{"formula": "D03 Mn3Ge", "xc": "DFT (PBEsol)", "remark": "doubtful", "density [g/cm³]": 8.643, "mean distance to the nearest neighbour [Å]": 2.456, "lattice constant a [Å]": 5.672, "mean distance from the Mn site to its 8 nearest neighbours [Å]": 2.456}
{"formula": "CsZnP", "sg": "P-6m2, No. 187", "xc": "r2SCAN+D3(BJ)+SOC", "remark": "doubtful", "mean electron effective mass [electron masses]": 0.37}
{"formula": "LaAlCl6", "sg": "C2, No. 5", "case": "with the lattice vectors of YAlCl6", "xc": "HSE06+D3", "calculated smallest direct gap [eV]": 5.926}
{"formula": "SrMoTeO6", "sg": "P312, No. 149", "case": "with the lattice vectors of SrMnTeO6", "xc": "r2SCAN meta-GGA", "calculated band gap [eV]": 0.86}
{"formula": "MgTiPd4", "sg": "Cmmm, No. 65", "xc": "HSE12", "density of states within about 0.2 eV of the Fermi level [states/eV per atom]": 0.357}
{"formula": "BaPtGe", "sg": "P213, No. 198", "case": "(001)-plane biaxial strain: -3%, cell clamped out of plane", "xc": "r2SCAN meta-GGA", "calculated band gap [eV]": 0.00}
{"formula": "Y3VO6", "sg": "R3, No. 146", "xc": "CHGNet 0.3.0 (machine-learned potential)", "volume [Å³ per atom]": 13.8}
{"formula": "rock-salt InAs", "sg": "Fm-3m", "xc": "PET-OMAD-S (machine-learned potential)", "volume [Å³ per atom]": 22.6, "measured": "InAs (F-43m): volume 27.79 Å³/atom (diffraction)"}
{"formula": "ZnHg2SSe2", "sg": "P3m1, No. 156", "case": "P = 1.5 GPa", "xc": "DFT (PBEsol)", "density of states within about 0.2 eV of the Fermi level [states/eV per atom]": 0.418}
{"formula": "CsYHgSe3", "sg": "Cmcm, No. 63", "xc": "r2SCAN meta-GGA", "mean electron effective mass [electron masses]": 0.27}
{"formula": "C4H12I4N2", "sg": "P-1, No. 2", "case": "P = 9 GPa", "xc": "GW (G₀W₀@r2SCAN)", "calculated band gap [eV]": 3.06}
{"formula": "MnGaNO", "sg": "Pca21, No. 29", "xc": "MACE-MPA-0 (machine-learned potential)", "remark": "not the ground state", "volume [Å³ per atom]": 13.0}
{"formula": "K2CuC2O6", "sg": "Fdd2, No. 43", "case": "P = 3 GPa", "xc": "DFT (PBEsol)", "remark": "doubtful: the result may have an error that comes from the set-up or the analysis", "hole mass (harmonic mean over directions) [m_e]": 5.938}
{"formula": "Hf2SnGeO8", "sg": "Cmmm", "xc": "MACE-MPA-0 (machine-learned potential)", "bulk modulus [GPa]": 188}
{"formula": "CoNi7B4", "sg": "Amm2", "case": "+2% uniaxial strain along [001]", "xc": "DFT (PBEsol)", "density of states within about 0.4 eV of the Fermi level [states/eV per atom]": 0.740, "spin polarisation near the Fermi level [%]": -5.86, "largest spin moment on one atom [μB]": 0.403, "energy relative to the unstrained cell [meV/atom]": 3.762, "uniaxial stress, positive in tension [GPa]": 6.948}
{"formula": "Zr2GeSiO8", "sg": "I-4, No. 82", "xc": "rigid-ion Morse (force field)", "volume [Å³ per atom]": 10.2}
{"formula": "CsBrF2", "sg": "P63/mmc, No. 194", "xc": "DFT (PBEsol)", "mean electron effective mass [electron masses]": 1.16}
{"formula": "MoPtCo", "sg": "Cmmm, No. 65", "xc": "HSE06 hybrid DFT", "calculated band gap [eV]": 0.00}
{"formula": "TiNbF6", "sg": "Fm-3m, No. 225", "xc": "PBEsol+DMFT", "largest lasting moment of a d shell in the paramagnet [μB]": 1.862, "largest instantaneous moment of a d shell [μB]": 2.011}
{"formula": "Co2Ag2Ru3", "sg": "Cm, No. 8", "xc": "DFT (PBEsol)", "density of states within about 0.2 eV of the Fermi level [states/eV per atom]": 1.161, "spin polarisation near the Fermi level [%]": -7.71, "largest spin moment on one atom [μB]": 1.477}
{"formula": "In4SnSe8", "sg": "R3m, No. 160", "xc": "DFT-LDA", "remark": "doubtful: it includes the strain energy of another functional's geometry", "formation energy [eV per atom]": -0.46}
{"formula": "BaCu2Sb2", "sg": "P4/nmm, No. 129", "xc": "PET-OMat-S (machine-learned potential)", "formation energy [eV per atom]": -0.46}
{"formula": "RbNiO6I", "sg": "P312, No. 149", "case": "P = 3 GPa", "xc": "r2SCAN meta-GGA", "volume [Å³ per atom]": 14.5}
{"formula": "Ca2MoO4", "sg": "I4/mmm, No. 139", "case": "with the lattice vectors of Sr2MoO4", "xc": "DFT (PBEsol)", "density of states within about 0.2 eV of the Fermi level [states/eV per atom]": 0.329}